Simulation summary

PET-OMAD-S (machine-learned potential) run on InGa5Sb6 (R3, rhombohedral) finished: incompressibility = 47 GPa
PBEsol run on MoV2C2 (R-3m) finished: incompressibility = 257 GPa
BEEF-vdW run on In3GaSb4 (P-43m, cubic) finished: incompressibility = 35 GPa
EAM (force field) run on AgCu (P4/mmm) finished: incompressibility = 117 GPa
PBEsol run on RbMgP (P4/nmm) finished: incompressibility = 28 GPa
PBEsol run on ScPdCuNi3 (R3m) finished: incompressibility = 179 GPa
PBEsol run on BaAgSi2P3 (P21/m, monoclinic) finished: incompressibility = 41 GPa
rVV10 run on NbZrSnSe6 (R3, rhombohedral) finished: incompressibility = 32 GPa
r2SCAN run on Ti3Mn2Fe (P4/mmm, tetragonal) (remark: doubtful) finished: incompressibility = 67 GPa
PET-MAD-S 1.6 (machine-learned potential) run on Ag2GeSSe2 (Imm2, orthorhombic) finished: incompressibility = 46 GPa
PET-OMAD-S (machine-learned potential) run on arsenopyrite FeAsS, external pressure of 1.5 GPa finished: incompressibility = 155 GPa; vs observed: FeAsS (P21/c): bulk modulus = 123 GPa (powder, synchrotron X-ray diffraction in a diamond anvil cell to 28.2 GPa)
PET-OMat-S (machine-learned potential) run on HfZr3Zn2N2 (Cm, monoclinic) finished: incompressibility = 122 GPa
r2SCAN run on Ca2AuAs (Fm-3m) finished: incompressibility = 56 GPa
PBEsol run on Cs3RbAu4 (Pm-3m, cubic) finished: incompressibility = 10 GPa
PBEsol run on Na2MgSiTe4 (I-42m, tetragonal) finished: incompressibility = 24 GPa
PBEsol run on MgHg2Zn2Se5 (I-4m2) finished: incompressibility = 55 GPa
LDA run on RhCuAl2 (P4/mmm, tetragonal) finished: incompressibility = 176 GPa
PBEsol run on RbNaMg2As2 (P4mm) finished: incompressibility = 23 GPa
GFN1-xTB (tight binding) run on Al5P4As (Imm2) finished: incompressibility = 69 GPa
rev-vdW-DF2 run on PtN2O2 (R-3m, rhombohedral) finished: incompressibility = 45 GPa
PBEsol run on Cu4Zr2Se5S (Cm, monoclinic) finished: incompressibility = 58 GPa
PET-MAD-S 1.6+D3(BJ) (machine-learned potential) run on Li2MgCdSb2 (P-4m2) finished: incompressibility = 41 GPa
PBEsol run on InGe2NbO8 (I-4m2, tetragonal) finished: incompressibility = 205 GPa
PBEsol run on HfVP (P-62m) finished: incompressibility = 185 GPa